Simulation summary

| formula | symmetry | case | functional | result | experimental value |
|---|---|---|---|---|---|
| trigonal Al₆Cu₃Ru | P3m1, trigonal | neutral copper self-interstitial, supercell of 40 atoms | PBEsol | density of states within about 0.4 eV of the Fermi level 0.207 states/eV per atom | - |
| tetragonal NiPt₂(100) surface | I4/mmm, tetragonal | t_film = 6.8 Å | MEAM (force field) | surface energy 2.11 J/m2 | - |
| Cs2ZnCl2F3 | Cmmm | - | r2SCAN | density 4.183 g/cm³; mean distance to the nearest neighbour 2.356 Å; lattice constant a 7.814 Å; lattice constant b 11.11 Å; lattice constant c 4.198 Å; mean distance from F to its nearest neighbour 1.966 Å | - |
| tetragonal MnPt₂Sc | P4/mmm, tetragonal | - | PBEsol+DMFT | largest lasting moment of a d shell in the paramagnet 3.713 μB; largest instantaneous moment of a d shell 3.833 μB | - |
| tetragonal Ge₃Ru₂ | - | tungsten-on-ruthenium substitution (site 1 of 3), substitution level 1/16 | r2SCAN | substitution energy 2.65 eV | - |
| orthorhombic titanium monosilicide(010) surface | Cmcm, orthorhombic | t_film = 9.3 Å | HSE06 | work function 3.49 eV | - |
| L12 TiIr3 | Pm-3m | Nb substituting for Ti, 1 in 8 | PBEsol | density of states within about 0.4 eV of the Fermi level 0.681 states/eV per atom | - |
| rhombohedral strontium tin oxide(112̄0) surface | R3̄c, rhombohedral | t_film = 5.8 Å | PBEsol | electron affinity 3.86 eV | - |
| cubic CaCoH₆Li | F4̄3m, cubic | - | vdW-DF-C09 | lowest optical phonon at the zone centre (negative if imaginary) 214.5 cm⁻¹ | - |
| monoclinic Pt₄S₅Se₅Zr | Cm, monoclinic | two-dimensional (2D) nanosheet, number of layers: 2 | HSE06+D3(BJ) | calculated smallest direct gap 1.467 eV; hole mass (harmonic mean over directions) 0.802 m_e | - |
| rhombohedral Bi₂CaSc(112̄0) surface | R3̄m, rhombohedral | t_film = 12.7 Å | r2SCAN | work function 4.43 eV | - |
| tetragonal GeHf₂(100) surface | I4/mcm, tetragonal | t_film = 13.1 Å | r2SCAN | calculated band gap 0.00 eV | bulk GeHf2 (I4/mcm): band gap = 0 eV (metallic, no gap) |